How well do first-principles methods describe Cs3CoBr5 (I4/mcm)?

Lattice constant c: calculated: PBE 15.3 Å; r2SCAN 15.2 Å | expt.: 15.16 Å (tetragonal)
Volume: calculated: r2SCAN+U+rVV10 37.71 Å³/atom; PBE 41.58 Å³/atom; r2SCAN+rVV10 37.53 Å³/atom; r2SCAN+U 39.72 Å³/atom; LDA 34.93 Å³/atom; SevenNet-0 (machine-learned potential) 41.52 Å³/atom; PBEsol 37.54 Å³/atom; r2SCAN 39.55 Å³/atom | expt.: 37.39 Å³/atom (diffraction)
Lattice constant a: calculated: r2SCAN 9.679 Å; PBE 9.891 Å | expt.: 9.619 Å (tetragonal, Cs3CoCl5 type); 9.62 Å (tetragonal); 9.46 Å (diffraction)